* rubidium bismuth bromide RbBi2Br7 [P-1]: GGA-PBEsol calculated minimum direct band gap 2.824 eV
* Pb4AsI5 [C2/m], (100)-oriented surface, thickness t = 9.6 Å: HSE calculated minimum direct band gap 1.405 eV
* barium strontium aluminum arsenide Ba2SrAl2As4 [C2/m]: HSE calculated minimum direct band gap 0.879 eV
* In4P3As [P3m1]: HSE calculated minimum direct band gap 1.050 eV
* GaAlPAs [P3m1], (11-20)-oriented surface, thickness t = 5.9 Å: PBEsol+D3 calculated minimum direct band gap 1.308 eV
* Cu2SiS3 [Fdd2], (010)-oriented surface, thickness t = 5.5 Å: HSE12s calculated minimum direct band gap 1.749 eV; vs measured: bulk Cu2SiS3 (Cc): band gap 2.56 eV (powder)
* Rb3TaSe2Po2 [Fmm2]: HSE12 calculated minimum direct band gap 2.401 eV, hole eff. mass (directional harmonic avg.) 0.819 m_0
* Zr2Sn3S7Se3 [Cm]: HSE06+D3 calculated minimum direct band gap 1.843 eV
* TiS [I41md], (100) surface, 11.2 Å film: HSE calculated minimum direct band gap 0.353 eV
* UCdO4 [Cmmm], (010) surface, 3.5 Å film: HSE calculated minimum direct band gap 3.810 eV
* YGeS [P4/nmm], (101)-oriented surface, thickness t = 6.9 Å: DFT-LDA calculated minimum direct band gap 0.814 eV
* zinc fluorotitanate [R-3], (11-20)-oriented surface, thickness t = 13.3 Å: HISS calculated minimum direct band gap 5.035 eV
* magnesium mercury telluride MgHg3Te4 [R3m], (11-20)-oriented surface, thickness t = 6.9 Å: HSEsol calculated minimum direct band gap 1.649 eV
* TlHCl2 [P21/m], sheet, 2 layers: SCAN+rVV10 calculated minimum direct band gap 3.678 eV
* WMoSSe3 [Pm]: HSE06@PBE calculated minimum direct band gap 1.653 eV
* mercury zinc telluride HgZnTe2 [Pna2_1], (100)-oriented surface, thickness t = 7.7 Å: HSEsol calculated minimum direct band gap 1.798 eV
* wurtzite BP [P63mc]: DFT-LDA calculated minimum direct band gap 2.721 eV; vs measured: BP (F-43m): smallest direct gap 4.25 eV (film, photo- and electroreflectance)
* cadmium mercury zinc selenide CdHg2Zn2Se5 [Imm2], (100)-oriented surface, thickness t = 8.3 Å: HISS calculated minimum direct band gap 1.991 eV
* CdSnGe2O6 [C2/c], (001)-oriented surface, thickness t = 10.5 Å: HSE12s calculated minimum direct band gap 2.755 eV
* Pb2STe [R3m], (11-20) surface, 12.8 Å film: r²SCAN+rVV10+SOC calculated minimum direct band gap 1.134 eV
* rock-salt zinc monoxide, (110)-oriented surface, thickness t = 9.1 Å: HSE03 calculated minimum direct band gap 1.304 eV; vs measured: bulk ZnO (wurtzite, P63mc): band gap 3.4 eV (300 K)
* RbLiTeCl6 [P312]: HSE calculated minimum direct band gap 3.934 eV
* Tl2S2Te [Cmc21], (110) surface, 5.9 Å film: GGA-PBEsol calculated minimum direct band gap 1.252 eV
* perovskite bismuth indate [Pna2_1], (100)-oriented surface, thickness t = 8.9 Å: GGA-PBEsol calculated minimum direct band gap 2.182 eV